Computed values

monoclinic Ge7Si5 (space group C2) by DFT-PBEsol → a 12.44 Å, b-axis lattice constant 5.561 Å, c-axis length 7.866 Å, mass density 4.174 g/cm³, average nearest-neighbour interatomic distance 2.386 Å, interaxial angle β in the conventional cell 108.4 degrees
WMoS4 (space group P-6m2), -1.5% biaxial strain in the (0001) plane by PBE+D3(BJ) → a 3.103 Å, c-axis length 12.16 Å, mass density 6.681 g/cm³, average nearest-neighbour interatomic distance 2.394 Å, shortest Mo–X distance (X in the first shell) 2.390 Å, maximum first-shell bond length around molybdenum 2.390 Å
1T-hafnium disulfide, (0001) plane strained biaxially by -1.5% by PBE+D3(BJ) → a 3.551 Å, c-axis length 5.778 Å, mass density 6.385 g/cm³, average nearest-neighbour interatomic distance 2.530 Å, shortest S–X distance (X in the first shell) 2.530 Å, maximum first-shell bond length around sulfur 2.530 Å; vs experiment: unstrained HfS2 (1T layered, P-3m1): a = 3.63, c = 5.86 Å; unstrained HfS2 (hexagonal, P-3m1): density = 6.03 g/cm³ (theoretical density)
SrHfO3 (space group Imma), +0.5% uniaxial strain along [100] by DFT-PBEsol → a 5.785 Å, b-axis lattice constant 8.083 Å, c-axis length 5.767 Å, mass density 7.738 g/cm³, average nearest-neighbour interatomic distance 2.154 Å, shortest Sr–X distance (X in the first shell) 2.495 Å; vs experiment: unstrained SrHfO3 (orthorhombic perovskite, Pnma): density = 7.6 g/cm³
monoclinic Nb2WMoS8 (space group Cm) by PBE+D3(BJ) → a 11.87 Å, b-axis lattice constant 3.232 Å, c-axis length 11.22 Å, mass density 5.642 g/cm³, average nearest-neighbour interatomic distance 2.416 Å, interaxial angle β in the conventional cell 99.06 degrees
orthorhombic La2Cl3I3 (space group Amm2), +0.75% strain applied along the [100] axis by PBE+D3(BJ) → a 9.521 Å, b-axis lattice constant 4.299 Å, c-axis length 12.34 Å, mass density 5.031 g/cm³, average nearest-neighbour interatomic distance 3.023 Å, shortest I–X distance (X in the first shell) 3.259 Å
orthorhombic RuCuGa4 (space group Pmmm), (001) plane strained biaxially by +0.75% by DFT (LDA) → a 3.164 Å, b-axis lattice constant 4.373 Å, c-axis length 6.529 Å, mass density 8.152 g/cm³, average nearest-neighbour interatomic distance 2.519 Å, shortest Cu–X distance (X in the first shell) 2.518 Å
rhombohedral LiSbTi2S6 (space group R3), -0.75% strain applied along the [0001] axis by DFT-PBE → a 6.294 Å, c-axis length 17.70 Å, mass density 3.418 g/cm³, average nearest-neighbour interatomic distance 2.428 Å, shortest S–X distance (X in the first shell) 2.381 Å, maximum first-shell bond length around sulfur 2.753 Å
rhombohedral Na2TaNbO6 (space group R3), (0001) plane strained biaxially by -1% by DFT-PBEsol → a 5.437 Å, c-axis length 13.76 Å, mass density 5.881 g/cm³, average nearest-neighbour interatomic distance 2.007 Å, shortest Ta–X distance (X in the first shell) 1.921 Å, maximum first-shell bond length around tantalum 2.047 Å
anatase-type tin dioxide by DFT-PBEsol → a 4.015 Å, c-axis length 10.26 Å, mass density 6.051 g/cm³, average nearest-neighbour interatomic distance 2.065 Å, shortest O–X distance (X in the first shell) 2.065 Å, maximum first-shell bond length around oxygen 2.083 Å; vs experiment: SnO2 (cassiterite, P42/mnm): density = 6.99 g/cm³ (gem-quality mineral)
MoTe2 (molybdenum ditelluride), two-dimensional (2D) nanosheet by DFT-PBEsol → a 3.490 Å, average nearest-neighbour interatomic distance 2.706 Å, vertical height h between the lowest and highest atoms 3.611 Å, shortest Mo–X distance (X in the first shell) 2.706 Å, maximum first-shell bond length around molybdenum 2.706 Å
tetragonal K2LiMnF6 (space group I4/mmm) by PBE+U → a 5.788 Å, c-axis length 8.094 Å